Calculated properties

Formula, Symmetry, Theory, Atomic volume [Å³/atom], measured
ZrTi2Al, Amm2, r2SCAN, 18, -
Ca₉Sr₃Ba, "Cc, monoclinic", r2SCAN, 48, -
YNbPd2Sn2, Pmn21, r2SCAN, 22, -
Pu₄Cs₃Cl₁₂, "Im3̄, cubic", r2SCAN+U, 37, -
AlFeGd₃S₇, "P6₃, hexagonal", r2SCAN, 21, -
Pu₂LiCsS₄, "Cmcm, orthorhombic", r2SCAN+rVV10, 26, -
NbMnF₆, "Fm3̄m, cubic", r2SCAN+U, 17, "NbMnF6 (R-3): volume = 15.07 Å³/atom (4 K, diffraction)"
Tl₅PS₄F₂, "Amm2, orthorhombic", r2SCAN+rVV10, 25, -
UCsCl₅, "C2/c, monoclinic", r2SCAN+U, 35, -
TlHgVCl4, P21/m, r2SCAN+U+rVV10, 30, -
PuRb₃Br₆, "P2₁/c, monoclinic", r2SCAN+U, 41, -
RaN2, C2/c, r2SCAN, 20, -